half-Heusler titanium cobalt antimonide | hybrid DFT (HSE06) | unit-cell parameter a: 5.815 angstrom; vs measured: a = 5.883 Å (C1b half-Heusler, X-ray powder diffraction)
K2CeP2O8 [I4_1/amd, No. 141] | r²SCAN+D4 | unit-cell parameter a: 6.845 angstrom | length of lattice vector c: 17.663 angstrom; vs measured: a = 7.032, c = 16.68 Å (diffraction)
Nb [Im-3m] | optB88-vdW | unit-cell parameter a: 3.305 angstrom; vs measured: a = 3.3 Å (body-centred cubic, 300 K, X-ray diffraction)
Cd4As2Br3 [Pa-3] | MS2 | unit-cell parameter a: 12.689 angstrom; vs measured: a = 12.625 Å (150 K, diffraction)
EuF3 [Pnma] | DFT-PBE | unit-cell parameter a: 6.674 angstrom | unit cell dimension b: 7.106 angstrom | length of lattice vector c: 4.456 angstrom; vs measured: a = 6.623, b = 7.018, c = 4.396 Å (293 K, X-ray diffraction, on the paper's own axes)
sulvanite copper niobium selenide | vdW-DF2 | unit-cell parameter a: 5.893 angstrom; vs measured: a = 5.638 Å (X-ray diffraction)
orthorhombic ZnSb [Pbca] | DFT (LDA) | unit-cell parameter a: 6.092 angstrom | unit cell dimension b: 7.574 angstrom | length of lattice vector c: 7.970 angstrom; vs measured: a = 6.218, b = 7.741, c = 8.115 Å (diffraction, on the paper's own axes)
pyrite-type ruthenium disulphide | optB86b-vdW | unit-cell parameter a: 5.632 angstrom; vs measured: a = 5.58 Å (pyrite)